Computed values

## beta-quartz germanium dioxide [P6222, hexagonal]
PW91 results
volume: 16.9 Å³ per atom
experiment: GeO2 (P42/mnm): volume = 9.22 Å³/atom (diffraction)